SevenNet-l3i5 (machine-learned potential) predicts that Ga1 Lu3 O6 (R3) has a second-order elastic constant C44 of 65.30 GPa. DFT-PBE gives wurtzite CdO (P63mc) (remark: doubtful) a second-order elastic constant C44 of 18.76 GPa, a Poisson's ratio (Hill) of 0.407, a polycrystalline longitudinal elastic wave velocity vl of 4.312 km/s, a transverse wave speed cT in a polycrystalline solid of 1.710 km/s and a θD from elastic constants of 225.1 K. Experimentally, CdO (NaCl structure, Fm-3m) has a Debye temperature of 255 K (diffraction, divalent-ion scattering factors, X-ray Debye-Waller factors). PET-OMat-S (machine-learned potential) predicts that EuGe2-type barium disilicide has a second-order elastic constant C44 of 47.60 GPa, a Poisson's ratio (Hill) of 0.248, a polycrystalline longitudinal elastic wave velocity vl of 4.612 km/s, a transverse wave speed cT in a polycrystalline solid of 2.671 km/s and a θD from elastic constants of 298.8 K. Experiment gives BaSi2 (Pnma) a longitudinal speed of sound of 4.1 km/s (measured sound velocity) and a Debye temperature of 260 K. PET-OMat-S (machine-learned potential) gives Al3 Cu1 Ir1 (P3m1) a second-order elastic constant C44 of 68.40 GPa. PET-OMat-S (machine-learned potential) predicts that C3 Pb1 (P-4m2) (using the SnC3 cell parameters) has a second-order elastic constant C44 of 60.08 GPa, a Poisson's ratio (Hill) of 0.387, a polycrystalline longitudinal elastic wave velocity vl of 5.638 km/s, a transverse wave speed cT in a polycrystalline solid of 2.423 km/s and a θD from elastic constants of 373.6 K. PET-MAD-S 1.6+D3(BJ) (machine-learned potential) gives S1 Sb2 Se1 Te1 (R3m) a second-order elastic constant C44 of 19.58 GPa and a Poisson's ratio (Hill) of 0.245. GFN1-xTB (tight binding) predicts that Pb4 Sn1 Te5 (I4/mmm) has a second-order elastic constant C44 of 15.05 GPa, a Poisson's ratio (Hill) of 0.279, a polycrystalline longitudinal elastic wave velocity vl of 4.265 km/s, a transverse wave speed cT in a polycrystalline solid of 2.360 km/s and a θD from elastic constants of 254.3 K. SevenNet-0 (machine-learned potential) gives Fe2 Ni1 Pt1 (P3m1) a second-order elastic constant C44 of 43.25 GPa, a Poisson's ratio (Hill) of 0.411, a polycrystalline longitudinal elastic wave velocity vl of 4.924 km/s, a transverse wave speed cT in a polycrystalline solid of 1.909 km/s and a θD from elastic constants of 279.1 K. EAM (force field) gives Al1 Co1 Cu1 (P3m1) (remark: doubtful: it relaxed to a cell whose proportions differ from the given one's by over 8%) a second-order elastic constant C44 of 25.54 GPa. PET-OMAD-S (machine-learned potential) gives Li2 Nb1 O6 Sb1 (R-3) a second-order elastic constant C44 of 92.09 GPa, a Poisson's ratio (Hill) of 0.247, a polycrystalline longitudinal elastic wave velocity vl of 7.055 km/s, a transverse wave speed cT in a polycrystalline solid of 4.091 km/s and a θD from elastic constants of 616.5 K. PET-OMat-S (machine-learned potential) gives YGaAlN3 (P3m1) (remark: doubtful: the cell is unstable against strain in DFT) a second-order elastic constant C44 of 12.98 GPa. Stillinger-Weber (force field) predicts that ordered Hg0.5Zn0.5Te (R3m) has a second-order elastic constant C44 of 13.70 GPa, a Poisson's ratio (Hill) of 0.341, a polycrystalline longitudinal elastic wave velocity vl of 3.178 km/s, a transverse wave speed cT in a polycrystalline solid of 1.562 km/s and a θD from elastic constants of 166.4 K.